{"formula": "orthorhombic NbVO4", "sg": "Cmmm, no. 65", "xc": "DFT (PBE)", "density of states within about 0.2 eV of the Fermi level [states/eV per atom]": 0.557, "spin polarisation near the Fermi level [%]": 84.43, "largest spin moment on one atom [μB]": 1.597}
{"formula": "monoclinic SnSi6C", "sg": "Cm, no. 8", "xc": "PET-OMat-S (machine-learned potential)", "bulk modulus [GPa]": 90}
{"formula": "rhombohedral Cs2Cd2Br3Cl3", "sg": "R-3m, no. 166", "xc": "DFT (PBEsol)", "calculated smallest direct gap [eV]": 0.964}
{"formula": "cubic CrSi2", "sg": "Fm-3m, no. 225", "xc": "WC", "lowest optical phonon at the zone centre (negative if imaginary) [cm⁻¹]": 248.1}
{"formula": "CaCu2Si2", "sg": "I4/mmm", "experiment": "volume 16.32 Å³/atom (diffraction)", "xc": "DFT (PBEsol)", "volume [Å³/atom]": 15.9}
{"formula": "cubic PbHfO3", "case": "Pmmm initial structure", "xc": "DFT (LDA)", "energy relative to the Pm-3m structure [meV/atom]": 0.00}
{"formula": "CdZnTe2", "sg": "R3m", "case": "+1% biaxial strain in the (0001) plane", "xc": "PET-OMat-S (machine-learned potential)", "energy relative to the unstrained cell [meV/atom]": 1.468, "mean in-plane stress, positive in tension [GPa]": 0.709}
{"formula": "tetragonal WRu2Al", "sg": "P4/mmm, no. 123", "xc": "SevenNet-l3i5 (machine-learned potential)", "remark": "doubtful: it relaxed to a cell whose proportions differ from the given one's by over 8%", "volume [Å³/atom]": 14.4}
{"formula": "orthorhombic BAs", "sg": "Fmm2, no. 42", "experiment": "BAs (F-43m): volume 13.63 Å³/atom (diffraction)", "xc": "vdW-DF-cx", "volume [Å³/atom]": 18.8}
{"formula": "tetragonal La2FeScO6", "sg": "P4/mmm, no. 123", "case": "under 3 GPa pressure", "xc": "DFT (PBEsol)", "density of states within about 0.2 eV of the Fermi level [states/eV per atom]": 0.382, "spin polarisation near the Fermi level [%]": -78.17}
{"formula": "trigonal TaNbS2Te2", "sg": "P3m1, no. 156", "xc": "rev-vdW-DF2", "volume [Å³/atom]": 23.2}
{"formula": "orthorhombic HfTi3Si4", "sg": "Pmmm, no. 47", "case": "+1.5% equibiaxial strain in (001)", "xc": "DFT (PBEsol)", "volume [Å³/atom]": 15.1}
{"formula": "trigonal InGa7Se8", "sg": "P3m1, no. 156", "xc": "RPBE+D3", "hole mass (harmonic mean over directions) [m_e]": 0.278}
{"formula": "trigonal TiO2", "sg": "P3221, no. 154", "case": "+0.8% equibiaxial strain in (0001)", "xc": "PET-OMAD-S (machine-learned potential)", "energy relative to the unstrained cell [meV/atom]": 0.483, "mean in-plane stress, positive in tension [GPa]": 0.506}
{"formula": "monoclinic La2GaAlO6", "sg": "C2/m, no. 12", "case": "+1% equibiaxial strain in (001)", "xc": "DFT (LDA)", "volume [Å³/atom]": 11.1}
{"formula": "beta-Hg", "experiment": "Hg (solid, R-3m): Young's modulus 27.4 GPa (83 K)", "xc": "optB88-vdW", "remark": "doubtful: it relaxed to a cell whose proportions differ from the given one's by over 8%", "density of states within about 0.2 eV of the Fermi level [states/eV per atom]": 0.193, "mean Fermi velocity [10⁵ m/s]": 9.445, "shear modulus (Hill average) [GPa]": 3.13, "Young's modulus (Hill average) [GPa]": 8.75, "elastic constant C11 [GPa]": 15.69, "elastic constant C12 [GPa]": 13.20}
{"formula": "orthorhombic PdAuCu2Sn2", "sg": "Fmm2, no. 42", "xc": "DFT (PBE)", "density of states within about 0.4 eV of the Fermi level [states/eV per atom]": 0.330}
{"formula": "rhombohedral TlScSSe", "sg": "R3m, no. 160", "xc": "DFT (PBEsol)", "remark": "without LO-TO splitting", "highest zone-center phonon [cm-1]": 291}
{"formula": "trigonal Cd2MgF6", "sg": "P-3m1, no. 164", "xc": "DFT (LDA)", "volume [Å³/atom]": 11.6}
{"formula": "14H-SiC", "sg": "P3m1", "case": "-1.6% uniaxial strain along [11-20]", "xc": "DFT (PBEsol)", "energy relative to the unstrained cell [meV/atom]": 3.974, "uniaxial stress, positive in tension [GPa]": -7.715}
{"formula": "PbSrZrSnO6", "sg": "F-43m", "xc": "r²SCAN+rVV10", "formation energy [eV/atom]": -2.65}
{"formula": "In5ScN6", "sg": "P31m", "xc": "GFN1-xTB (tight binding)", "elastic constant C44 [GPa]": 18.42}
{"formula": "trigonal Sn8C7Ge", "sg": "P3m1, no. 156", "xc": "DFT (r2SCAN)", "density of states within about 0.4 eV of the Fermi level [states/eV per atom]": 0.120}
{"formula": "tetragonal Hf2CN", "sg": "P4/mmm, no. 123", "case": "+3% equibiaxial strain in (100)", "xc": "DFT (r2SCAN)", "density of states within about 0.2 eV of the Fermi level [states/eV per atom]": 0.223, "mean Fermi velocity [10⁵ m/s]": 9.104}